Nb3Ga4 (space group Immm) | r2SCAN meta-GGA | atomic volume 16.4 Å³/atom
B1 In3 P4 (space group R-3m, no. 166), at 6 GPa | PET-OMat-S (machine-learned potential) | atomic volume 17.1 Å³/atom
In3Ga4BN8 (space group P3m1) | DFT (PBEsol) | atomic volume 12.2 Å³/atom
Na2 Ni1 O4 Pb1 (space group P2/m, no. 10) | r2SCAN meta-GGA | atomic volume 11.9 Å³/atom
ordered W1.5Mo1.5Pt (space group P-4m2, no. 115), +2.4% isotropic strain within the (001) plane | PET-OMat-S (machine-learned potential) | atomic volume 15.9 Å³/atom
B6 C1 Na1 (space group Amm2, no. 38), +1% isotropic strain within the (001) plane | HSE06 hybrid DFT | atomic volume 8.1 Å³/atom
Bi1 Ir1 Ti6 (space group Pm-3, no. 200), at 1.5 GPa | vdW-DF-C09 | atomic volume 16.4 Å³/atom
As1 K3 P2 (space group C2/c, no. 15), [100] axis strained uniaxially by +1.6% | vdW-DF | atomic volume 34.8 Å³/atom
Ir1 Ni3 Ti4 (space group R-3m, no. 166) | HSE03 | atomic volume 13.7 Å³/atom
Ga1 Ge1 P1 Se1 (space group P3m1, no. 156) | PET-OMat-S+D3(BJ) (machine-learned potential) | atomic volume 22.4 Å³/atom
Co3 Ir1 Ni2 Ta2 (space group Cmmm, no. 65) | r2SCAN meta-GGA | atomic volume 12.5 Å³/atom
4H-ZnS (space group P63mc), -3% uniaxial strain along [1-100] | PET-MAD-S 1.6 (machine-learned potential) | atomic volume 19.3 Å³/atom [experimental value: unstrained ZnS (4-layer polytype, P63mc): volume 19.81 Å³/atom (diffraction)]
Al3 Pt2 (space group P6_3/mmc, no. 194), at 6 GPa | r2SCAN meta-GGA | atomic volume 16.3 Å³/atom
SnGe2Si2 (space group Imm2), +3% uniaxial strain along [100] | DFT (PBEsol) | atomic volume 24.1 Å³/atom
C4H9PO4Se (space group Pc, no. 7) | HSE06+D3 | atomic volume 11.3 Å³/atom
Cu2 Hf3 Si4 (space group C2/m, no. 12) | DFT (PBEsol) | atomic volume 15.1 Å³/atom
Rh1 Sc1 Sn1 (space group Pnma, no. 62) | MACE-MPA-0 (machine-learned potential) | atomic volume 19.7 Å³/atom
ordered ZrIrSi0.75Ge0.25 (space group Pm, no. 6) | HISS | atomic volume 15.9 Å³/atom
Mg3MnO4 (space group Pmmm), -0.8% biaxial strain in the (010) plane | DFT-LDA | atomic volume 9.2 Å³/atom
La1 Mn1 Si2 Ti1 (space group I-4m2, no. 119) | MACE-MPA-0 (machine-learned potential) | atomic volume 18.6 Å³/atom
MoGe2 (space group P6222) | LAK | atomic volume 15.5 Å³/atom [experimental value: MoGe2 (Pnma): volume 15.65 Å³/atom (diffraction)]
Ge3 Pb1 Si4 Y6 (space group P1, no. 1), -4.5% isotropic strain within the (001) plane | DFT (PBEsol) | atomic volume 20.2 Å³/atom
Nb1 Pt3 (space group I4/mmm, no. 139) | r2SCAN meta-GGA | atomic volume 15.7 Å³/atom [experimental value: Nb1 Pt3 (P21/m): volume 15.35 Å³/atom (diffraction)]
cubic potassium niobate, [001] axis strained uniaxially by -0.5% | r2SCAN meta-GGA | atomic volume 12.7 Å³/atom [experimental value: unstrained KNbO3 (P4mm): volume 12.98 Å³/atom (diffraction)]
Ag4 Pt5 Rh1 (space group P4/mmm, no. 123) | r2SCAN meta-GGA | atomic volume 15.8 Å³/atom
Ir7 Pd2 (space group P-31m, no. 162) | DFT (PBEsol) | atomic volume 14.1 Å³/atom
Ag1 Al1 Ir1 Ta1 (space group F-43m, no. 216) | DFT-LDA | atomic volume 15.4 Å³/atom
HfSiO4 (space group I41/amd), +0.5% uniaxial strain along [001] | MACE-MPA-0 (machine-learned potential) | atomic volume 11.0 Å³/atom [experimental value: unstrained HfSiO4 (I41/amd): volume 10.73 Å³/atom (diffraction)]
P2 Se8 Te1 (space group C2/m, no. 12) | HSE06+D3 | atomic volume 31.3 Å³/atom
As1 Zr3 (space group I-4, no. 82) | DFT (PBEsol) | atomic volume 20.2 Å³/atom
Sc3AlGaN5 (space group Imm2) | PET-MAD-S 1.6 (machine-learned potential) | atomic volume 10.4 Å³/atom
C4H8N10O8 (space group P-1, no. 2), -1.6% isotropic strain within the (010) plane | r2SCAN+rVV10 | atomic volume 9.1 Å³/atom [experimental value: unstrained C4H8N10O8 (P-1): volume 9.79 Å³/atom (296 K, diffraction)]